Relaxed structures from a DFT study of vanadium (V, which isn't a vacancy) on C's site in Si2CN4 (Aea2)

They can include metastable forms and reference structures, such as a clean host or a free molecule. Learned potentials proposed many of the starting structures, and made any amorphous part.

A periodic cell (C23N96Si48V, charge +1), relaxed in r2SCAN with forces of up to 0.10 eV/Å left:
168
Lattice="0 -13.9259 0 0 0 -14.5487 10.9346 -6.963 -7.2743" pbc="T T T"
N 10.255 -17.152 -21.088
N 8.817 -7.938 -19.87
Si 8.845 -9.732 -19.515
Si 7.633 -18.004 -19.382
Si 10.412 -16.778 -19.423
C 8.354 -6.854 -19.436
N 10.775 -15.153 -19.179
N 7.945 -5.787 -19.107
C 10.925 -13.969 -19.049
N 8.887 -17.096 -18.654
N 7.527 -10.442 -18.668
N 10.298 -10.124 -18.686
Si 8.726 -16.647 -16.989
Si 7.703 -10.963 -17.013
Si 4.9 -9.758 -16.956
Si 10.442 -9.727 -17
Si 6.002 -4.104 -16.961
C 8.228 -13.803 -16.873
N 8.102 -12.604 -16.913
N 8.357 -15.004 -16.8
N 10.782 -8.083 -16.847
C 10.921 -20.816 -16.746
N 5.172 -8.11 -16.671
C 5.435 -6.933 -16.732
N 5.703 -5.756 -16.748
N 7.514 -17.618 -16.23
N 10.241 -17 -16.236
N 6.184 -10.673 -16.236
N 3.401 -10.23 -16.232
N 8.926 -10.043 -16.227
N 4.767 -3.172 -16.217
Si 7.689 -17.981 -14.555
Si 10.4 -16.644 -14.555
Si 0.436 -11.305 -14.566
Si 6.039 -11.102 -14.567
Si 2.285 -4.349 -14.554
Si 4.905 -16.737 -14.542
Si 3.188 -9.96 -14.546
Si 8.755 -9.687 -14.546
N 5.797 -12.763 -14.368
N 2.796 -5.949 -14.35
N 0.179 -1.527 -14.393
N 5.196 -15.098 -14.254
N 10.79 -15.028 -14.282
C 5.492 -13.93 -14.338
N 8.389 -8.062 -14.291
C 2.754 -7.157 -14.316
C 8.243 -6.865 -14.323
N 8.104 -5.669 -14.295
N 2.716 -8.361 -14.221
N 6.163 -17.671 -13.813
N 8.883 -16.988 -13.8
N 1.998 -11.011 -13.818
N 7.529 -10.652 -13.795
N 4.739 -10.236 -13.822
N 10.263 -10.047 -13.777
N 0.739 -4.15 -13.775
N 3.415 -3.283 -13.797
Si 4.899 -9.793 -12.169
Si 6.003 -4.134 -12.151
Si 8.731 -16.657 -12.116
Si 2.172 -11.213 -12.105
Si 7.702 -11.001 -12.111
Si 10.449 -9.719 -12.095
Si 0.563 -4.265 -12.061
Si 3.257 -2.881 -12.133
N 5.227 -8.143 -11.975
C 5.448 -6.957 -11.961
N 2.843 -15.192 -11.898
C 8.259 -13.82 -11.853
N 5.678 -5.773 -11.888
N 8.382 -15.022 -11.815
C 2.688 -14.001 -11.836
N 8.147 -12.615 -11.828
N 10.911 -8.129 -11.769
N 2.527 -12.811 -11.698
N 0.131 -5.82 -11.574
N 7.511 -17.664 -11.389
N 10.239 -17.083 -11.377
N 0.664 -10.786 -11.37
N 6.164 -10.685 -11.393
N 3.396 -10.19 -11.409
N 2.076 -3.862 -11.351
N 4.782 -3.188 -11.383
N 8.893 -9.966 -11.335
Si 7.634 -18.069 -9.736
Si 10.415 -16.855 -9.684
Si 4.945 -16.703 -9.723
Si 0.506 -11.056 -9.676
Si 6.003 -11.046 -9.726
Si 3.251 -9.76 -9.745
Si 2.23 -4.129 -9.659
Si 8.841 -9.771 -9.626
N 2.9 -8.118 -9.554
N 7.922 -5.873 -9.603
N 5.344 -15.075 -9.498
C 5.522 -13.881 -9.504
N 5.714 -12.69 -9.455
C 2.75 -6.927 -9.453
N 10.761 -15.255 -9.291
N 0.104 -12.661 -9.324
C 8.361 -6.943 -9.333
N 2.609 -5.737 -9.294
N 6.151 -17.695 -8.952
N 2.031 -10.686 -8.958
N 7.5 -10.611 -8.953
N 10.283 -10.407 -8.958
N 4.764 -10.111 -8.974
N 3.441 -3.119 -8.954
N 8.901 -17.247 -8.937
N 8.86 -8.038 -8.947
N 0.709 -3.712 -8.944
Si 8.742 -16.797 -7.281
Si 7.648 -11.139 -7.314
Si 2.195 -11.037 -7.285
Si 10.539 -10.109 -7.292
Si 4.931 -9.744 -7.3
Si 0.538 -4.059 -7.266
Si 5.969 -4.097 -7.266
Si 3.277 -2.738 -7.284
C 8.15 -13.979 -7.153
N 7.932 -12.793 -7.183
N 10.54 -19.791 -7.144
N 8.357 -15.165 -7.082
N 5.342 -8.118 -7.058
V 9.85 -7.409 -7.13
C 5.441 -6.917 -7.06
N 2.895 -15.045 -7.024
C 2.735 -13.85 -7.048
N 2.576 -12.657 -7.011
C 0.001 -6.869 -7.033
N 0.146 -5.674 -6.996
N 5.57 -5.719 -7.002
N 8.967 -10.304 -6.57
N 7.505 -17.737 -6.517
N 0.68 -10.665 -6.544
N 6.168 -10.694 -6.54
N 3.425 -10.082 -6.534
N 2.065 -3.712 -6.54
N 4.792 -3.085 -6.518
Si 0.521 -11.065 -4.882
Si 3.251 -9.749 -4.851
Si 2.233 -4.113 -4.881
Si 4.923 -16.644 -4.834
Si 6.033 -10.994 -4.85
N 0.133 -12.693 -4.654
N 2.666 -5.729 -4.651
N 5.268 -15.002 -4.575
C 0.054 -13.892 -4.61
C 5.548 -13.826 -4.589
N 2.846 -8.132 -4.574
C 2.753 -6.931 -4.641
N 5.843 -12.654 -4.549
N 6.14 -17.636 -4.09
N 2.039 -10.744 -4.123
N 4.769 -10.096 -4.098
N 0.702 -3.812 -4.128
N 3.418 -3.134 -4.094
Si 2.199 -11.19 -2.466
Si 0.598 -4.309 -2.489
Si 3.236 -2.864 -2.399
N 2.613 -12.812 -2.288
N 0.314 -5.957 -2.336
C 2.692 -14.01 -2.203
C 0.067 -7.126 -2.205
N 2.773 -15.206 -2.071
N 0.676 -10.908 -1.694
N 2.079 -3.932 -1.678

A periodic cell (C23N96Si48V, charge -1), relaxed in r2SCAN:
168
Lattice="0 -13.9259 0 0 0 -14.5487 10.9346 -6.963 -7.2743" pbc="T T T"
N 10.24 -17.115 -21.093
N 10.727 -8.268 -20.983
Si 7.681 -18.102 -19.417
Si 10.373 -16.702 -19.428
Si 8.733 -9.814 -19.403
N 10.649 -15.054 -19.21
C 8.204 -7.003 -19.156
N 8.144 -5.793 -19.171
N 8.285 -8.203 -19.071
N 8.866 -17.098 -18.665
N 7.505 -10.774 -18.646
N 10.229 -10.208 -18.635
Si 8.715 -16.74 -16.988
Si 7.685 -11.108 -16.972
Si 4.958 -9.787 -16.981
Si 10.416 -9.79 -16.987
Si 5.995 -4.152 -16.983
C 10.908 -20.869 -16.776
N 10.799 -8.145 -16.788
N 8.331 -15.121 -16.717
C 8.201 -13.923 -16.734
N 8.072 -12.726 -16.686
N 5.359 -8.167 -16.729
C 5.492 -6.971 -16.742
N 5.632 -5.774 -16.697
N 7.509 -17.717 -16.236
N 10.229 -17.074 -16.227
N 6.172 -10.755 -16.222
N 3.448 -10.118 -16.232
N 8.902 -10.131 -16.222
N 4.789 -3.167 -16.245
Si 7.663 -18.071 -14.557
Si 4.949 -16.742 -14.564
Si 10.384 -16.724 -14.554
Si 0.574 -11.064 -14.606
Si 3.293 -9.749 -14.552
Si 2.222 -4.116 -14.556
N 0.376 -12.72 -14.535
Si 6.018 -11.114 -14.544
Si 8.745 -9.778 -14.546
C 2.837 -6.916 -14.354
N 5.417 -15.136 -14.331
N 10.759 -15.099 -14.278
C 5.522 -13.936 -14.326
C 10.928 -13.906 -14.313
N 5.646 -12.737 -14.273
N 8.369 -8.154 -14.284
N 3.001 -8.108 -14.314
C 8.216 -6.958 -14.319
N 8.067 -5.763 -14.295
N 2.696 -5.721 -14.34
N 6.143 -17.745 -13.813
N 8.87 -17.087 -13.811
N 7.535 -10.748 -13.792
N 2.052 -10.643 -13.795
N 4.802 -10.146 -13.806
N 10.261 -10.12 -13.792
N 0.689 -3.875 -13.823
N 3.431 -3.132 -13.823
V 0.462 -13.727 -13.186
C 2.316 -14.086 -12.398
Si 2.117 -11.18 -12.153
Si 3.292 -2.68 -12.155
Si 8.706 -16.735 -12.135
Si 7.689 -11.092 -12.11
Si 4.912 -9.83 -12.123
Si 10.403 -9.745 -12.113
Si 5.979 -4.169 -12.132
Si 0.576 -4.125 -12.13
N 1.961 -12.866 -11.995
C 10.911 -20.841 -11.885
N 8.302 -15.118 -11.865
N 3.138 -14.94 -11.922
C 8.18 -13.919 -11.887
N 8.057 -12.721 -11.851
N 10.741 -8.108 -11.873
C 5.407 -6.994 -11.876
C 0.025 -6.928 -11.886
N 5.614 -5.803 -11.861
N 5.193 -8.182 -11.831
N 0.335 -5.768 -11.776
N 7.511 -17.738 -11.396
N 10.238 -17.045 -11.396
N 6.171 -10.739 -11.372
N 0.657 -10.65 -11.363
N 3.423 -10.31 -11.377
N 2.058 -3.654 -11.38
N 4.786 -3.173 -11.388
N 8.903 -10.127 -11.346
Si 7.678 -18.07 -9.714
Si 4.947 -16.742 -9.715
Si 10.392 -16.662 -9.723
Si 0.503 -11.079 -9.71
Si 6.001 -11.117 -9.703
Si 3.25 -9.822 -9.734
Si 8.732 -9.754 -9.661
Si 2.224 -4.118 -9.731
N 2.866 -8.172 -9.57
C 2.731 -6.97 -9.575
N 10.666 -15.011 -9.479
C 5.479 -13.936 -9.463
C 10.854 -13.82 -9.475
N 0.065 -12.702 -9.456
N 2.595 -5.769 -9.535
N 5.353 -15.133 -9.4
N 5.621 -12.739 -9.445
N 8.245 -8.156 -9.438
C 8.169 -6.954 -9.45
N 8.062 -5.755 -9.414
N 6.16 -17.723 -8.966
N 8.889 -17.086 -8.977
N 4.769 -10.147 -8.964
N 7.518 -10.767 -8.949
N 2.02 -10.747 -8.95
N 10.261 -10.015 -8.898
N 0.712 -3.77 -8.947
N 3.44 -3.183 -8.945
Si 8.729 -16.772 -7.294
Si 2.182 -11.1 -7.277
Si 7.653 -11.142 -7.274
Si 4.928 -9.795 -7.289
Si 5.998 -4.16 -7.294
Si 0.546 -4.124 -7.272
Si 3.278 -2.814 -7.276
Si 10.408 -9.73 -7.168
C 5.457 -6.977 -7.054
N 8.312 -15.162 -7.008
N 2.906 -15.112 -7.01
C 8.152 -13.969 -7.044
C 2.731 -13.919 -7.04
N 7.979 -12.778 -7.017
N 2.554 -12.726 -7.006
N 5.306 -8.172 -7.017
N 5.602 -5.781 -7.026
N 0.164 -5.75 -7.012
N 7.518 -17.753 -6.546
N 6.131 -10.775 -6.533
N 0.668 -10.731 -6.534
N 8.862 -10.208 -6.512
N 3.407 -10.128 -6.541
N 2.055 -3.772 -6.515
N 4.792 -3.183 -6.532
Si 4.956 -16.76 -4.857
Si 0.521 -11.063 -4.851
Si 5.994 -11.123 -4.852
Si 3.273 -9.758 -4.866
Si 2.2 -4.112 -4.831
N 5.365 -15.145 -4.582
C 5.487 -13.946 -4.61
N 0.14 -12.684 -4.573
N 5.613 -12.747 -4.576
N 2.926 -8.126 -4.6
C 2.739 -6.934 -4.613
N 2.553 -5.744 -4.566
N 6.157 -17.765 -4.121
N 2.043 -10.702 -4.125
N 4.781 -10.143 -4.111
N 0.696 -3.72 -4.078
N 3.436 -3.155 -4.105
Si 2.207 -11.047 -2.446
Si 0.519 -4.045 -2.387
Si 3.274 -2.773 -2.43
N 2.917 -15.067 -2.19
C 2.739 -13.873 -2.226
N 2.582 -12.679 -2.228
N 0.09 -5.664 -2.143
N 0.724 -10.587 -1.712
N 2.055 -3.733 -1.679

A periodic cell (C23N96Si48V, charge -3), relaxed in r2SCAN:
168
Lattice="0 -13.9259 0 0 0 -14.5487 10.9346 -6.963 -7.2743" pbc="T T T"
N 10.241 -17.021 -21.078
Si 7.653 -18.073 -19.399
Si 10.406 -16.76 -19.396
Si 8.773 -9.776 -19.419
C 8.215 -6.963 -19.174
N 8.395 -8.154 -19.133
N 8.005 -5.776 -19.137
N 10.738 -15.136 -19.045
C 10.93 -13.948 -19.03
N 7.531 -10.726 -18.656
N 10.264 -10.175 -18.653
N 8.876 -17.118 -18.647
Si 8.727 -16.763 -16.974
Si 7.684 -11.107 -16.987
Si 4.935 -9.804 -16.966
Si 10.424 -9.792 -16.987
Si 5.971 -4.141 -16.969
C 8.213 -13.934 -16.754
C 5.501 -6.982 -16.751
N 8.366 -15.129 -16.705
N 8.069 -12.737 -16.742
N 5.364 -8.18 -16.727
N 10.78 -8.165 -16.715
N 5.654 -5.787 -16.721
N 7.5 -17.715 -16.222
N 10.239 -17.126 -16.219
N 6.175 -10.762 -16.226
N 3.431 -10.137 -16.23
N 8.906 -10.149 -16.226
N 4.767 -3.192 -16.222
C 2.402 -13.935 -16.133
Si 4.899 -16.756 -14.553
Si 3.283 -9.787 -14.555
Si 8.742 -9.789 -14.552
Si 2.212 -4.171 -14.558
Si 7.641 -18.069 -14.546
Si 10.391 -16.76 -14.548
Si 0.53 -11.1 -14.542
Si 6.011 -11.137 -14.55
C 2.893 -6.949 -14.354
N 2.75 -5.757 -14.354
N 5.364 -15.152 -14.272
N 10.756 -15.123 -14.296
V 1.307 -13.999 -14.286
C 5.51 -13.959 -14.312
C 10.928 -13.93 -14.317
N 5.706 -12.768 -14.289
N 8.369 -8.159 -14.296
N 3.08 -8.135 -14.296
C 8.203 -6.965 -14.322
N 8.039 -5.771 -14.29
N 0.188 -12.682 -14.245
N 0.301 -1.448 -14.232
N 6.13 -17.731 -13.799
N 8.871 -17.108 -13.799
N 7.528 -10.752 -13.797
N 2.031 -10.627 -13.787
N 4.796 -10.184 -13.798
N 10.254 -10.144 -13.796
N 0.655 -4.058 -13.81
N 3.399 -3.18 -13.803
C 2.417 -13.927 -12.426
Si 2.209 -11.189 -12.152
Si 8.714 -16.752 -12.121
Si 7.672 -11.096 -12.115
Si 4.916 -9.802 -12.127
Si 10.408 -9.779 -12.116
Si 0.558 -4.208 -12.11
Si 5.951 -4.132 -12.12
Si 3.201 -2.687 -12.141
C 10.932 -20.883 -11.889
N 8.348 -15.117 -11.881
N 2.862 -15.04 -11.869
C 8.198 -13.921 -11.894
N 8.057 -12.724 -11.851
N 5.324 -8.169 -11.876
N 10.777 -8.154 -11.872
C 5.462 -6.97 -11.893
N 2.633 -12.755 -11.849
N 5.612 -5.773 -11.849
N 0.182 -5.798 -11.65
N 7.484 -17.704 -11.375
N 10.226 -17.106 -11.373
N 0.686 -10.749 -11.371
N 6.157 -10.746 -11.369
N 3.408 -10.133 -11.378
N 8.888 -10.125 -11.371
N 2.058 -3.79 -11.374
N 4.748 -3.152 -11.387
Si 7.647 -18.062 -9.696
Si 4.912 -16.716 -9.722
Si 10.397 -16.749 -9.69
Si 0.538 -11.121 -9.715
Si 5.992 -11.102 -9.695
Si 3.254 -9.789 -9.716
Si 8.749 -9.778 -9.682
Si 2.215 -4.135 -9.711
N 10.683 -15.101 -9.47
C 10.896 -13.917 -9.501
C 8.203 -6.956 -9.462
N 8.005 -5.767 -9.455
C 0.012 -0.008 -9.463
N 5.328 -15.112 -9.396
C 5.467 -13.916 -9.448
N 0.15 -12.738 -9.394
N 5.645 -12.725 -9.407
N 2.896 -8.154 -9.423
N 8.374 -8.149 -9.43
C 2.747 -6.957 -9.45
N 2.602 -5.76 -9.406
N 6.129 -17.698 -8.953
N 8.866 -17.101 -8.951
N 7.504 -10.727 -8.95
N 2.033 -10.728 -8.934
N 10.234 -10.19 -8.946
N 4.769 -10.136 -8.945
N 0.7 -3.79 -8.94
N 3.419 -3.17 -8.936
Si 8.729 -16.734 -7.272
Si 2.195 -11.093 -7.265
Si 7.685 -11.08 -7.277
Si 4.925 -9.771 -7.271
Si 10.497 -9.841 -7.255
Si 0.545 -4.144 -7.266
Si 5.984 -4.117 -7.273
Si 3.26 -2.81 -7.267
C 8.159 -13.914 -7.059
N 2.878 -15.11 -7.004
N 8.282 -15.112 -7.041
C 2.724 -13.915 -7.034
N 2.569 -12.72 -7.002
N 8.025 -12.716 -7.02
N 5.282 -8.137 -7.021
C 5.447 -6.942 -7.047
N 0.164 -5.774 -7.006
N 5.607 -5.749 -7.014
N 7.5 -17.7 -6.524
N 0.681 -10.739 -6.508
N 6.164 -10.714 -6.527
N 3.417 -10.134 -6.508
N 8.915 -10.137 -6.537
N 2.05 -3.781 -6.508
N 4.767 -3.163 -6.507
Si 6.013 -11.086 -4.852
Si 4.917 -16.719 -4.824
Si 0.536 -11.099 -4.824
Si 3.255 -9.792 -4.819
Si 2.222 -4.111 -4.817
N 5.371 -15.106 -4.621
C 5.499 -13.909 -4.628
N 0.128 -12.724 -4.602
N 5.668 -12.716 -4.607
N 2.905 -8.144 -4.583
C 2.754 -6.947 -4.605
N 2.606 -5.749 -4.58
N 6.137 -17.71 -4.098
N 2.039 -10.746 -4.077
N 4.79 -10.133 -4.102
N 0.685 -3.787 -4.105
N 3.405 -3.115 -4.071
Si 2.209 -11.201 -2.374
Si 0.544 -4.138 -2.421
Si 3.229 -2.675 -2.36
N 0.162 -5.768 -2.209
N 2.62 -12.765 -2.146
N 2.976 -15.038 -2.019
N 0.692 -10.682 -1.674
N 2.045 -3.796 -1.683

A periodic cell (C23N96Si48V, charge -2, atomic moments summing to 0.8 μB), relaxed in r2SCAN with forces of up to 0.17 eV/Å left:
168
Lattice="0 -13.9259 0 0 0 -14.5487 10.9346 -6.963 -7.2743" pbc="T T T"
N 10.23 -16.929 -21.107
V 10.289 -7.048 -20.631
C 8.527 -6.774 -19.665
Si 7.62 -18.249 -19.397
Si 10.325 -16.728 -19.406
Si 8.81 -9.683 -19.449
N 8.875 -8.023 -19.305
C 10.909 -13.943 -19.091
N 7.702 -5.968 -19.054
N 10.527 -15.085 -19.014
N 8.853 -17.231 -18.654
N 7.508 -10.596 -18.664
N 10.254 -10.254 -18.642
Si 8.686 -16.78 -17.007
Si 7.681 -11.073 -17.025
Si 4.943 -9.761 -16.998
Si 10.415 -9.799 -17.005
Si 5.961 -4.149 -16.983
N 8.297 -15.134 -16.775
C 8.176 -13.932 -16.834
N 8.049 -12.729 -16.839
N 5.365 -8.146 -16.769
C 5.449 -6.943 -16.75
N 10.82 -8.171 -16.735
N 5.502 -5.742 -16.645
N 7.475 -17.724 -16.215
N 10.201 -17.126 -16.224
N 6.16 -10.741 -16.249
N 8.908 -10.156 -16.228
N 3.424 -10.091 -16.239
N 4.766 -3.146 -16.231
Si 10.368 -16.768 -14.553
Si 4.927 -16.714 -14.56
Si 6.001 -11.087 -14.575
Si 8.749 -9.799 -14.56
Si 3.292 -9.703 -14.565
Si 2.208 -4.09 -14.556
Si 7.633 -18.087 -14.548
Si 0.514 -11.094 -14.448
N 5.375 -15.104 -14.294
N 10.727 -15.134 -14.296
C 5.488 -13.905 -14.328
C 10.93 -13.945 -14.326
N 5.615 -12.707 -14.298
N 8.384 -8.171 -14.286
N 3.035 -8.057 -14.33
C 8.187 -6.981 -14.311
C 2.876 -6.864 -14.347
N 7.991 -5.791 -14.267
N 2.752 -5.669 -14.303
N 6.122 -17.713 -13.801
N 8.863 -17.131 -13.79
N 7.521 -10.763 -13.819
N 2.061 -10.588 -13.797
N 10.259 -10.168 -13.807
N 4.803 -10.108 -13.816
N 0.678 -3.881 -13.822
N 3.402 -3.075 -13.809
N 0.192 -12.531 -13.74
Si 2.174 -11.038 -12.153
Si 8.719 -16.793 -12.106
Si 7.648 -11.138 -12.145
Si 4.931 -9.767 -12.134
Si 10.406 -9.837 -12.123
Si 0.561 -4.186 -12.142
Si 5.965 -4.135 -12.125
Si 3.259 -2.735 -12.128
C 8.172 -13.97 -11.895
C 2.765 -13.837 -11.871
N 7.971 -12.781 -11.893
N 10.773 -8.209 -11.851
N 5.348 -8.15 -11.86
C 5.448 -6.949 -11.887
N 8.373 -15.158 -11.84
N 2.938 -15.033 -11.817
N 2.631 -12.641 -11.837
N 0.36 -5.837 -11.819
N 5.548 -5.748 -11.85
N 7.489 -17.75 -11.374
N 10.224 -17.18 -11.358
N 6.139 -10.752 -11.393
N 0.691 -10.628 -11.367
N 8.883 -10.206 -11.404
N 3.416 -10.088 -11.38
N 2.062 -3.731 -11.388
N 4.779 -3.129 -11.382
Si 7.645 -18.143 -9.697
Si 10.389 -16.838 -9.667
Si 4.946 -16.735 -9.699
Si 0.507 -11.088 -9.73
Si 5.957 -11.1 -9.714
Si 8.73 -9.873 -9.716
Si 3.239 -9.755 -9.708
Si 2.218 -4.114 -9.722
C 5.436 -13.918 -9.471
N 0.16 -12.736 -9.525
N 5.521 -12.716 -9.477
N 8.379 -8.232 -9.509
C 8.187 -7.044 -9.505
C 2.742 -6.933 -9.472
N 7.971 -5.855 -9.476
N 2.634 -5.733 -9.465
C 0.012 -0.009 -9.527
N 10.745 -15.203 -9.431
N 5.349 -15.12 -9.405
N 2.854 -8.134 -9.415
N 6.136 -17.737 -8.96
N 7.467 -10.783 -8.967
N 2.019 -10.729 -8.957
N 10.192 -10.362 -8.984
N 4.752 -10.118 -8.955
N 0.704 -3.79 -8.957
N 3.424 -3.145 -8.958
N 8.867 -17.189 -8.949
Si 8.681 -16.785 -7.276
Si 7.643 -11.15 -7.284
Si 2.175 -11.097 -7.286
Si 4.913 -9.778 -7.273
Si 10.384 -9.839 -7.323
N 10.748 -8.251 -7.253
Si 0.55 -4.157 -7.29
Si 5.983 -4.159 -7.277
Si 3.274 -2.807 -7.28
N 8.109 -15.201 -7.106
C 8.029 -13.999 -7.108
C 2.712 -13.919 -7.051
N 7.914 -12.801 -7.065
N 5.48 -5.759 -7.066
N 2.874 -15.112 -7.01
N 2.547 -12.726 -7.032
N 5.277 -8.159 -6.979
C 5.394 -6.959 -7.043
N 0.2 -5.794 -7.022
N 7.5 -17.799 -6.53
N 0.662 -10.759 -6.52
N 6.125 -10.756 -6.545
N 8.88 -10.265 -6.534
N 3.391 -10.141 -6.529
N 2.06 -3.787 -6.541
N 4.789 -3.147 -6.532
Si 4.942 -16.714 -4.851
Si 6.025 -11.058 -4.858
Si 2.226 -4.148 -4.865
Si 0.527 -11.145 -4.841
Si 3.239 -9.796 -4.847
N 5.27 -15.071 -4.599
C 5.501 -13.887 -4.607
N 0.199 -12.788 -4.621
N 5.733 -12.704 -4.557
N 2.851 -8.168 -4.588
C 2.756 -6.966 -4.631
N 2.66 -5.764 -4.621
C 0.015 -0.054 -4.621
N 6.128 -17.694 -4.098
N 2.028 -10.762 -4.08
N 4.759 -10.146 -4.115
N 0.697 -3.846 -4.124
N 3.41 -3.144 -4.117
Si 2.198 -11.104 -2.386
Si 0.552 -4.226 -2.444
Si 3.251 -2.796 -2.436
N 2.901 -15.098 -2.175
C 2.764 -13.903 -2.18
C 0.076 -7.065 -2.219
N 0.367 -5.895 -2.234
N 2.672 -12.702 -2.149
N 2.04 -3.765 -1.693
N 0.677 -10.815 -1.634

A periodic cell (C23N96Si48V, atomic moments summing to 0.8 μB), relaxed in r2SCAN with forces of up to 0.12 eV/Å left:
168
Lattice="0 -13.9259 0 0 0 -14.5487 10.9346 -6.963 -7.2743" pbc="T T T"
N 10.923 -19.584 -21.152
N 10.265 -16.971 -21.094
V 10.633 -7.208 -20.513
Si 8.835 -9.75 -19.481
N 8.877 -7.958 -19.467
Si 7.622 -18.032 -19.381
Si 10.39 -16.726 -19.405
C 8.282 -6.888 -19.255
N 7.819 -5.807 -19.053
N 10.647 -15.104 -19.03
C 10.92 -13.934 -19.024
N 7.527 -10.507 -18.662
N 10.303 -10.151 -18.679
N 8.893 -17.159 -18.637
Si 8.728 -16.705 -16.975
Si 7.702 -11.016 -17.012
Si 10.454 -9.773 -16.996
Si 4.927 -9.749 -16.976
Si 5.988 -4.09 -16.962
C 8.216 -13.863 -16.855
N 8.095 -12.662 -16.892
N 8.338 -15.064 -16.781
N 10.827 -8.129 -16.814
C 5.455 -6.919 -16.758
N 5.294 -8.115 -16.726
N 5.63 -5.727 -16.744
N 6.184 -10.694 -16.251
N 7.508 -17.663 -16.218
N 10.24 -17.062 -16.215
N 3.418 -10.13 -16.231
N 8.934 -10.092 -16.239
N 4.772 -3.143 -16.215
Si 6.027 -11.089 -14.579
Si 8.765 -9.761 -14.554
Si 2.263 -4.211 -14.559
Si 7.667 -18.044 -14.545
Si 4.928 -16.72 -14.538
Si 10.401 -16.727 -14.531
Si 0.497 -11.146 -14.489
Si 3.261 -9.805 -14.548
N 5.683 -12.724 -14.361
N 10.768 -15.103 -14.263
C 5.492 -13.913 -14.333
N 8.402 -8.133 -14.294
C 2.846 -6.989 -14.323
C 8.221 -6.941 -14.329
N 2.845 -5.783 -14.344
N 8.042 -5.749 -14.313
N 0.131 -1.446 -14.339
N 5.311 -15.103 -14.248
N 2.865 -8.192 -14.239
N 6.151 -17.699 -13.799
N 8.889 -17.093 -13.784
N 2.056 -10.775 -13.799
N 7.539 -10.731 -13.823
N 4.795 -10.148 -13.821
N 10.275 -10.135 -13.809
N 0.712 -4.048 -13.815
N 3.411 -3.156 -13.798
Si 8.739 -16.763 -12.098
Si 2.201 -11.103 -12.125
Si 7.677 -11.12 -12.148
Si 4.946 -9.784 -12.146
Si 10.428 -9.812 -12.122
Si 0.589 -4.215 -12.114
Si 6.001 -4.147 -12.126
Si 3.286 -2.8 -12.125
C 8.204 -13.946 -11.885
N 8.025 -12.754 -11.904
N 5.333 -8.161 -11.881
C 5.469 -6.964 -11.904
N 5.604 -5.767 -11.868
N 2.926 -15.103 -11.816
N 8.383 -15.137 -11.808
C 2.758 -13.909 -11.834
N 2.576 -12.718 -11.773
N 10.807 -8.193 -11.834
N 0.248 -5.798 -11.655
N 7.519 -17.745 -11.369
N 10.249 -17.159 -11.359
N 6.163 -10.75 -11.396
N 0.697 -10.695 -11.371
N 8.904 -10.172 -11.393
N 3.431 -10.132 -11.389
N 2.083 -3.777 -11.373
N 4.801 -3.163 -11.376
Si 7.663 -18.134 -9.694
Si 10.411 -16.837 -9.672
Si 4.969 -16.732 -9.703
Si 0.526 -11.055 -9.702
Si 5.99 -11.099 -9.72
Si 8.771 -9.85 -9.706
Si 3.268 -9.763 -9.719
Si 2.244 -4.127 -9.698
C 0.017 -13.891 -9.511
C 5.479 -13.916 -9.47
N 0.126 -12.691 -9.465
N 2.89 -8.138 -9.46
C 8.24 -7.029 -9.457
C 2.763 -6.939 -9.461
N 7.986 -5.848 -9.452
N 10.79 -15.22 -9.385
N 5.371 -15.115 -9.432
N 5.586 -12.715 -9.445
N 8.483 -8.209 -9.407
N 2.639 -5.741 -9.4
N 7.503 -10.763 -8.968
N 2.044 -10.718 -8.952
N 10.246 -10.345 -8.979
N 4.782 -10.116 -8.962
N 0.725 -3.764 -8.954
N 3.45 -3.145 -8.954
N 6.159 -17.727 -8.939
N 8.887 -17.183 -8.94
Si 8.729 -16.753 -7.283
Si 2.204 -11.078 -7.277
Si 7.665 -11.13 -7.299
Si 10.493 -9.954 -7.319
Si 4.937 -9.757 -7.287
Si 0.564 -4.132 -7.28
Si 5.992 -4.126 -7.259
Si 3.286 -2.782 -7.283
N 8.203 -15.16 -7.081
C 8.107 -13.959 -7.082
C 2.735 -13.897 -7.053
N 2.881 -15.092 -7.022
N 7.988 -12.761 -7.025
N 2.584 -12.702 -7.025
N 5.308 -8.13 -7.013
C 0.018 -6.95 -7.036
C 5.435 -6.931 -7.026
N 0.203 -5.759 -7.025
N 5.564 -5.734 -6.967
N 8.931 -10.218 -6.566
N 7.528 -17.753 -6.513
N 0.69 -10.738 -6.523
N 6.167 -10.709 -6.538
N 3.427 -10.118 -6.528
N 2.082 -3.769 -6.542
N 4.804 -3.109 -6.522
Si 6.032 -11.015 -4.855
Si 2.244 -4.135 -4.869
Si 4.922 -16.655 -4.845
Si 0.543 -11.133 -4.849
Si 3.252 -9.773 -4.847
N 5.255 -15.014 -4.593
C 5.524 -13.837 -4.596
N 0.204 -12.77 -4.622
N 2.85 -8.152 -4.589
C 2.767 -6.95 -4.631
N 2.69 -5.746 -4.616
C 0.037 -0.037 -4.616
N 5.806 -12.663 -4.542
N 6.14 -17.619 -4.084
N 2.051 -10.758 -4.093
N 4.779 -10.102 -4.108
N 0.713 -3.84 -4.131
N 3.418 -3.129 -4.103
Si 0.579 -4.249 -2.464
Si 2.206 -11.133 -2.41
Si 3.248 -2.811 -2.415
N 0.318 -5.898 -2.256
C 2.745 -13.935 -2.17
N 2.666 -12.733 -2.171
C 0.079 -7.077 -2.212
N 2.853 -15.132 -2.122
N 2.067 -3.832 -1.685
N 0.682 -10.852 -1.649
